DFT results

1. Ga2Al2AsP3 (Fmm2): PBEsol+D3(BJ) mean electron mass 0.34 m_e
2. Ba₂FeNbO₆ (P4/mmm): DFT-PBE (remark: not the ground state) net moment 0.43 μB/atom
3. Ti₃Ta₃Al₂C₄ (P3̄m1), shear strain of +1.5% between the [11̄00] and [0001] directions: DFT-PBEsol density of states within about 0.4 eV of the Fermi level 0.312 states/eV per atom, energy relative to the unstrained cell 1.421 meV/atom, shear stress 2.378 GPa
4. ordered In₀.₄Ga₀.₆As (C2): DFT-PBE elastic Debye temperature 279.6 K
5. LaAu₂ (P6/mmm): CHGNet 0.3.0 (machine-learned potential) lowest optical phonon at the zone centre (negative if imaginary) 13.46 cm⁻¹
6. GeBi₄Te₇ (P3̄m1), at p = 3 GPa: DFT (r2SCAN) mean electron mass 0.06 m_e; vs expt.: GeBi4Te7 (P-3m1): electron mass = 0.27 m_e (conductivity mass, strongly degenerate n-type, reflectivity)
7. TiSiO₄ (Cmmm): DFT-PBE (remark: doubtful) lowest optical phonon at the zone centre (negative if imaginary) 25.85 cm⁻¹, mean electronic relative permittivity 5.748, long-wavelength refractive index (mean over directions) 2.398
8. PbHgSe₂, sheet, +1.5% equibiaxial in-plane strain: WC (remark: doubtful: the gap is so narrow that the bands may be crossed or inverted) theoretical smallest direct gap 0.212 eV
9. TaZr₃C₄ (P6̄m2): MACE-MPA-0 (machine-learned potential) (remark: without LO-TO splitting) top optical phonon 541 cm-1
10. FePd (Pm-3m): DFT (LDA) (remark: not the ground state) net moment 1.66 μB/atom; vs expt.: FePd (alloy, Fm-3m): saturation moment per atom = 1.685 μB (magnetic induction)
11. Mg₂CdCaO₄ (Cm): PW91 (remark: doubtful: it includes the strain energy of another functional's geometry) energy of formation -2.26 eV/atom
12. CoF3 (Pm-3m): DFT (r2SCAN) net moment 1.00 μB/atom
13. CuAlCr₄S₈ (F4̄3m), +2% biaxial (111) strain at constant perpendicular cell length: DFT-PBE net moment 0.85 μB/atom
14. SrCaPbTiO6 (I-4), -1.5% biaxial strain in the (001) plane: DFT-PBEsol lattice constant a 5.506 Å, lattice constant c 8.253 Å, density 6.356 g/cm³, mean distance to the nearest neighbour 2.069 Å, shortest distance from Ti to its first shell of neighbours 1.931 Å, longest distance from Ti to its first shell of neighbours 1.967 Å
15. FeScO₃ (R32): MACE-MPA-0 (machine-learned potential) (remark: not the ground state) shear modulus (Hill average) 68.27 GPa, Young's modulus (Hill average) 180.9 GPa, elastic constant C11 285.1 GPa, elastic constant C12 145.2 GPa, elastic constant C13 116.6 GPa, elastic constant C33 238.7 GPa
16. Pd₈In₃Sb (P6̄m2): LAK density of states within about 0.4 eV of the Fermi level 0.422 states/eV per atom